Simulation summary

| formula | symmetry | case | method | remark | result | experiment |
|---|---|---|---|---|---|---|
| PrMn4Co8 | I4/mmm | - | DFT (PBE) | - | atomic volume 12.5 A^3/atom | - |
| CoBr2 | - | sheet | LAK | - | calculated electronic band gap 1.76 eV | - |
| PdSe2 | Pa-3 | +2.4% uniaxial strain along [001] | LDA (VWN) | - | DOS within ~0.4 eV of EF 0.555 states/eV per atom | - |
| Pb₂SnS₂Se | #44 | under biaxial strain of +1.5% in the (001) plane | DFT (PBEsol) | - | a-axis lattice constant 4.235 Å; cell parameter along the b axis 6.014 Å; c-axis length 12.40 Å; density ρ 7.108 g/cm³; ⟨dNN⟩ 2.923 Å; smallest first-neighbour distance of sulfur 2.881 Å | - |
| In6TeSe2S3 | Cm | -3.6% uniaxial strain along [100] | PBE+D3(BJ) | - | longest S–neighbour distance in the first coordination sphere 2.570 Å; mean transverse strain ε_trans 1.071 % | - |
| TaNb3Si2C6 | P3m1 | - | SCAN | - | DOS within ~0.4 eV of EF 0.332 states/eV per atom | - |
| Ta₃W₂C₅ | #166 | - | PET-OMat-S (machine-learned potential) | without LO-TO splitting | highest phonon wavenumber at q = 0 (without LO–TO splitting) 657 cm-1 | - |
| Si₂Ge₂C | #8 | - | PET-OMAD-S (machine-learned potential) | without LO-TO splitting | highest phonon wavenumber at q = 0 (without LO–TO splitting) 657 cm-1 | - |
| TaWS3Se | P3m1 | - | PBE+D3(BJ) | - | a-axis lattice constant 3.259 Å; c-axis length 12.18 Å; density ρ 8.003 g/cm³; ⟨dNN⟩ 2.458 Å | - |
| InGaNAs | #25 | -3% (100) biaxial strain, out-of-plane dimension fixed | DFT (LDA) | - | calculated electronic band gap 0.00 eV | - |
| YVO4 | I41/amd | -1.5% uniaxial strain along [110] | MACE-MPA-0 (machine-learned potential) | - | atomic volume 13.9 A^3/atom | unstrained YVO4 (I41/amd): volume 13.28 Å³/atom (diffraction) |
| half-Heusler MgAuSn | - | - | PBE+D3 | - | DOS within ~0.2 eV of EF 0.331 states/eV per atom; ⟨vF⟩ 10.39 10⁵ m/s | - |
| Au₄N₃Cl₃ | #5 | - | PET-OMat-S (machine-learned potential) | - | ΔHf 0.60 eV/atom | - |
| SnIn | #74 | - | DFT (PBE) | - | calculated electronic band gap 0.00 eV | SnIn (phase not stated): band gap 0 eV (a metal, no gap) |
| ceria (CeO₂) | #225 | +1% (001) biaxial strain, out-of-plane dimension fixed | PET-OMat-S+D3(BJ) (machine-learned potential) | - | ΔE vs. the undeformed cell 3.578 meV/atom; direction-averaged in-plane stress σip (positive for tension) 4.222 GPa | - |
| Ba₃MgP₂O | #123 | - | DFT (PBE) | - | ΔHf -1.26 eV/atom | - |
| rocksalt scandium nitride | - | - | DFT (PBEsol) | - | ΔHf -2.09 eV/atom | formation enthalpy -1.626 eV/atom (298.15 K) |
| SnGe₆Pb | #156 | under biaxial strain of +0.75% in the (0001) plane | DFT (LDA) | - | a-axis lattice constant 4.174 Å; c-axis length 13.68 Å; density ρ 6.128 g/cm³; ⟨dNN⟩ 2.514 Å; smallest first-neighbour distance of tin 2.584 Å; longest Sn–neighbour distance in the first coordination sphere 2.644 Å | - |
| HfNiSi₂ | #31 | - | DFT (PBE) | - | ΔHf -0.56 eV/atom | - |
| FeCo₂NiB₄ | #6 | - | DFT (PBE) | - | ΔHf -0.37 eV/atom | - |
| Mn₂NiAgSb₂ | #160 | lattice parameters set to Mn₂NiCuSb₂ values | RPBE | - | calculated electronic band gap 0.00 eV | - |
| CuPt-ordered InGaP₂ | - | at a pressure of 4.5 GPa | PET-OMat-S+D3(BJ) (machine-learned potential) | - | minimum optical phonon frequency ω_min at the Γ point (imaginary modes negative) 41.62 cm-1 | - |
| CdZn3O4 | Cm | -1% uniaxial strain along [100] | RPBE | - | direction-averaged hole mass mh (harmonic mean) 0.298 m_0 | - |
| Ag₂HgSiTe₄ | #121 | - | DFT (r2SCAN) | - | ΔHf -0.14 eV/atom | - |
| Zn₄S₃O | #8 | under biaxial strain of -1.2% in the (010) plane | HSE06@PBE | - | calculated minimum direct energy gap 1.917 eV | - |
| PbZn₂ | #194 | - | DFT (PBE) | - | calculated electronic band gap 0.00 eV | - |
| WMoS₂Se₂ | #6 | - | PBE+D3(BJ) | - | total (electronic + ionic) dielectric constant 13.6 | - |
| NiIn4AuSn4 | C2 | - | PET-OMat-S (machine-learned potential) | - | arithmetic mean of the Voigt and Reuss shear moduli 17.03 GPa; VRH Young's modulus 45.95 GPa; Poisson's ratio (Voigt–Reuss–Hill average) 0.349; polycrystalline P-wave velocity 3.010 km/s; transverse sound velocity vt of the polycrystalline aggregate 1.450 km/s; Debye temperature from elastic constants 167.4 K | - |
| NaLiMg₂Pd₂H₆ | #164 | - | revPBE | - | atomic volume 12.3 A^3/atom | - |
| cubic PbTiO3 | Pm-3m | - | AM05 | - | calculated electronic band gap 1.58 eV | - |
| CuInW2O8 | P2 | - | DFT (PBE) | - | ΔHf -1.89 eV/atom | - |
| LiNbO3-type InFeO₃ | - | +2% (112̄0) biaxial strain, out-of-plane dimension fixed | SevenNet-l3i5 (machine-learned potential) | not the ground state | ΔE vs. the undeformed cell 9.937 meV/atom; direction-averaged in-plane stress σip (positive for tension) 6.463 GPa | - |